DFT results

CaCd2P2 in P-3m1, biaxially strained by +2% in the (0001) plane, cell otherwise fixed; GLLB-SC; orientationally averaged effective hole mass (harmonic average) 0.467 m_e
BaCaRu2O6 in Imm2; SevenNet-0 (machine-learned potential); lowest ω_opt(Γ) (< 0 if imaginary) -75.78 cm^-1
Cr4CAsP in P-62m; DFT-PBE; cell volume per atom 12 Å³/atom
Ru3Co2Ga5 in R-3m, -1.5% equibiaxial strain in (0001); SevenNet-0 (machine-learned potential); cell volume per atom 13 Å³/atom
MgCd4ZnS6 in P3m1, +1.2% equibiaxial strain in (10-10); vdW-DF2; orientationally averaged effective hole mass (harmonic average) 0.471 m_e
Cs2AgSbI6 in P4/mmm, under uniaxial strain of -0.75% in the [110] direction; DFT-PBE; strain energy 0.149 meV atom⁻¹; tension-positive uniaxial stress -0.139 GPa
NbTaCSi in R3m; DFT-PBEsol; ΔEf -0.5 eV atom⁻¹
Sc2GeSiO7 in Cm; revTPSS (remark: doubtful); orientationally averaged effective hole mass (harmonic average) 2.960 m_e
CsCl-type IrAl, at 3 GPa; DFT-PBEsol; cell volume per atom 13 Å³/atom
dhcp Al in P63/mmc; PET-OMat-S (machine-learned potential); cell volume per atom 16 Å³/atom [expt.: Al (Fm-3m): volume 16.41 Å³/atom (diffraction)]
Ag2MnSiO4 in P-3m1; PBE+U; net spin moment 0.4 μB per atom
PbSi9 in I-4m2; GFN1-xTB (tight binding); cell volume per atom 24 Å³/atom
HfMoS4 in Pm, -1% equibiaxial strain in (001); DFT-PBE; electronic density of states near the Fermi level (within about 0.2 eV) 0.518 states/eV per atom
zinc blende CuBr, +3% equibiaxial strain in (001); DFT-PBEsol (remark: without LO-TO splitting); highest optical phonon frequency at Γ 143 cm^-1 [expt.: unstrained CuBr (F-43m): highest zone-centre phonon 135 cm⁻¹ (77 K, inelastic neutron scattering)]
NaLiTaO2 in Cm; PET-OMat-S (machine-learned potential); shear modulus (VRH average) 33.45 GPa; isotropic Young's modulus in the Voigt–Reuss–Hill (VRH) scheme 88.07 GPa; highest Γ-point phonon frequency of the simulation cell 538.2 cm^-1; ν_VRH 0.317; polycrystalline longitudinal sound velocity 4.441 km/s; vt (polycrystal) 2.301 km/s
Ga2Al3BN6 in Cm; DFT-PBEsol; orientationally averaged effective hole mass (harmonic average) 0.690 m_e